{"formula": "Cl5 Na1 Sn2", "sg": "Pnnm", "xc": "r²SCAN+rVV10", "isochoric specific heat capacity (298 K) [kJ/(kg K)]": 0.438}
{"formula": "collinsite (Ca2Mg(PO4)2·2H2O)", "xc": "HSE", "optical dielectric constant": 2.65, "refractive index n": 1.63, "refractive index anisotropy (Δn)": 0.041, "below-gap reflectance": 0.057, "optical polarizability [Å³ per formula unit]": 15.7, "experiment": "refractive index = 1.632 (at 589 nm, least principal value, optical mineralogy)"}